DFT results

[r2SCAN+rVV10] NaSn30MoSe32 (Cm, no. 8): V/N = 26.8 A^3/atom
[r2SCAN] Si4O7Te (Cmc2_1, no. 36): V/N = 23.0 A^3/atom
[r2SCAN+rVV10] ZnBeTe2 (R3m, no. 160): V/N = 25.3 A^3/atom
[r2SCAN] Fe2Co3Al (P-3m1, no. 164): V/N = 11.4 A^3/atom
[r2SCAN] Sc2ZrW2ReOs2 (R-3m): V/N = 17.7 A^3/atom
[r2SCAN] Hf2NbC3 (P63/mmc): V/N = 12.3 A^3/atom
[r2SCAN] GeAs (germanium monoarsenide) (C2/c, no. 15): V/N = 26.8 A^3/atom
[r2SCAN] LiF (lithium fluoride) (Fm-3m, no. 225): V/N = 7.9 A^3/atom; vs experiment: volume 8.17 Å³/atom (diffraction)
[r2SCAN+rVV10] MgHgSe2 (Pmn2_1, no. 31): V/N = 27.4 A^3/atom
[HSE06] AcGaAs2 (Pnma, no. 62): V/N = 27.1 A^3/atom
[r2SCAN+rVV10] SrCN2 (strontium carbodiimide) (Pa-3, no. 205): V/N = 15.7 A^3/atom; vs experiment: SrCN2 (R-3m): volume 17.12 Å³/atom (293 K, diffraction)
[r2SCAN] Sr2Pd2Zn (Immm, no. 71): V/N = 24.0 A^3/atom
[r2SCAN] MnFeOs3 (Cmcm): V/N = 13.3 A^3/atom
[r2SCAN+rVV10] GeS (germanium(II) sulfide) (Pmc2_1, no. 26): V/N = 20.9 A^3/atom; vs experiment: GeS (Pnma): volume 20.54 Å³/atom (diffraction)
[r2SCAN+rVV10] Ba2CeN2 (R-3m, no. 166): V/N = 25.2 A^3/atom
[r2SCAN+rVV10] Hf5Pt2Cu3In3Sn2 (P6_3mc, no. 186): V/N = 19.0 A^3/atom
[r2SCAN] Pd3Pt5Au4 (P4/mmm, no. 123): V/N = 15.9 A^3/atom
[r2SCAN+D4] Hf2(OH)2C (R-3m): V/N = 10.0 A^3/atom
[r2SCAN] CoGe (cobalt monogermanide) (P6/mmm, no. 191): V/N = 13.5 A^3/atom
[r2SCAN] YZrAl (I4/mmm, no. 139): V/N = 24.9 A^3/atom
[r2SCAN] Zr3Si2As4 (Pmmn, no. 59): V/N = 18.4 A^3/atom
[r2SCAN] Ca2Al2O5 (C2A) (Ima2, no. 46): V/N = 11.3 A^3/atom
[r2SCAN] LiBe2GaSe4 (I-4, no. 82): V/N = 19.7 A^3/atom
[r2SCAN] Be2GaPN4 (Pc, no. 7): V/N = 8.6 A^3/atom